crystal; space group; case; theory; remark; result; expt.
Li3MgTeBr3; P3m1; -; the learned potential PET-MAD, at its own relaxed structure and not DFT's; -; "mean atomic volume of the MLFF-optimized structure 27.99 Å^3/atom; MLFF-predicted E_form after MLFF relaxation -1.544 eV atom⁻¹; ML-potential decomposition energy (negative if stable, all structures relaxed with the same potential) 34 meV atom⁻¹"; -
Cu2In; Fd-3m; -; r²SCAN; -; "α²F-weighted log-average phonon energy from r2SCAN 11.7 meV; λ⟨ω²⟩ (r2SCAN) 51 meV²"; -
LiCuAl2; Fm-3m; -; r²SCAN; -; magnetic moment per atom 0.00 μ_B/atom; -
Cs2K7O3I3; P4/mmm; -; r²SCAN; -; optical dielectric constant 3.05; -
Mg2GeO4; Pnma; -; HSE; without LO-TO splitting; highest optical phonon frequency at Γ 811 cm-1; Mg2GeO4 (Fd-3m): highest zone-centre phonon 777 cm⁻¹ (powder, Raman)
Mg2BiI; P-3m1; -; r2SCAN+rVV10; -; formation energy -0.60 eV atom⁻¹; -
YScAl2; Fm-3m; -; GGA-PBEsol; -; "phonon-limited resistivity along the most conductive direction at room temperature 27.95 μΩ·cm; resistivity anisotropy ρ_max/ρ_min 1.00; phonon-limited electrical resistivity at 77 K from the Ziman formula 4.77 μΩ·cm; temperature coefficient of the phonon-limited resistivity at room temperature 0.36 % per K; Drude relaxation time at room temperature 18.0 fs; ħω_p (PBEsol) 3.12 eV"; -
platinum dibismuthide (PtBi2); P31m; -; r2SCAN+rVV10; -; formation energy -0.22 eV atom⁻¹; -
tetratitanium heptaoxide (Ti4O7); C2/m; -; r2SCAN+rVV10; -; formation energy -3.28 eV atom⁻¹; Ti4O7 (P-1): formation enthalpy -3404.5 kJ/mol (single crystal, 298.15 K, 3rd law equilibria)
Tl2ThCl6; R-3; -; HSE; -; calculated direct band gap 5.17 eV; -
Cs2PoBr6; P-3m1; -; r2SCAN+rVV10; -; formation energy -1.31 eV atom⁻¹; -
NaReO2F4; P-42_1m; -; r2SCAN+rVV10; -; cell volume per atom 13.8 Å^3/atom; -
HoCuPH; P4/nmm; -; r²SCAN; -; formation energy -0.94 eV atom⁻¹; -
lithium hexafluorostannate (Li2SnF6); P-31m; -; HSE; -; calculated electronic band gap 7.87 eV; -
Na2PtSe2; Cmc2_1; -; r²SCAN; -; "optical dielectric constant 6.59; frequency of the softest optical mode at the Brillouin-zone center 21 cm-1; max. Gamma-point phonon frequency (incl. LO/TO splitting) 234 cm-1"; -
Cs2BeGeSe4; Fddd; -; r2SCAN+rVV10 with independent particles and HSE06's gap, at long wavelengths; -; "Δn(ω→0) in the IPA 0.149; static refractive index in the independent-particle approximation 2.09"; -
barium monoxide (BaO); R3m; -; r²SCAN; -; cell volume per atom 22.2 Å^3/atom; -
LiBaSrAu; Pmmn; -; r²SCAN; -; cell volume per atom 34.9 Å^3/atom; -
Cs4Ag3Cl3; P321; spin polarization neglected; vdW-DF3-opt2; -; formation energy -1.26 eV atom⁻¹; -
lithium hydrogen phosphate (Li2HPO4); Pnma; -; r²SCAN; -; εs 4.9; -
Cu3TaTe4; P-43m; -; r²SCAN; -; cell volume per atom 26.5 Å^3/atom; -
potassium tetraiodopalladate(II) (K2PdI4); P4/mmm; -; r2SCAN+rVV10; -; εs 5.6; -
Li2HgO2; I4/mmm; -; r2SCAN+D4; -; ρ 5.93 g/cm3; -
Ba2OI2; Ibam; -; r2SCAN+rVV10 with independent particles and HSE06's gap, where absorption reaches 1 per μm; by direct transitions alone, 0.86 eV above the indirect gap; threshold energy hν for an absorption coefficient of 1 per micron 4.88 eV; -